Simulation summary

At the r²SCAN level, Hf2InS4 [No. 63] shows a calculated E_g of 0.00 eV.
According to r²SCAN, Ta3Y2Ge4 [No. 14] has a theoretical density of 10.03 g cm⁻³, a formation energy with respect to competing phases of -44 meV per atom, a cohesive energy E_c of 6.00 eV per atom and a DOS at the Fermi level of 0.43 per eV per atom.
According to r2SCAN+rVV10, HfMgAc2Te6 [No. 14] has a volume of 32.9 A^3/atom.
At the r2SCAN+U level, PtGeO3 [Pnma] (no spin) shows a theoretical density of 8.95 g cm⁻³.
According to HSE06, KSrYB2O6 [No. 160] has a calculated E_g (direct) of 5.38 eV, a theoretical density of 3.82 g cm⁻³ and a formation energy with respect to competing phases of 16 meV per atom.
At the HSE06 level, MgLi2GeSe4 [No. 31] shows a calculated E_g (direct) of 2.88 eV and a calculated fundamental gap including spin–orbit effects of 2.76 eV.
At the HSE06 level, CdRb2Cl4 [No. 139] shows a calculated E_g (direct) of 5.07 eV and a calculated fundamental gap including spin–orbit effects of 4.56 eV.
According to r²SCAN, a (110) slab of Be3CdTe4 [No. 121] has an E_surf of 0.36 J m-2.
According to rev-vdW-DF2, Mo3O14N2 [No. 44] has a theoretical density of 3.90 g cm⁻³ and a formation energy with respect to competing phases of 43 meV per atom.
At the HSE06 level, Gd2O3 [P63mc] shows a calculated E_g (direct) of 5.28 eV. In experiments on Gd2O3 (C2/m), the optical gap is 5.1 eV (roughly, at an unstated temperature, by electron energy-loss spectroscopy, on a thinned polycrystal).
According to RPA, on RPBE's structures, the (010) surface of Ni3Sb [Cmcm] (sites: 1) has an E_ads(F) from the RPA of 0.32 eV.
According to PBEsol, LiCa2Ge3 [Pnnm] has a magnetization M of 0.00 μB per atom.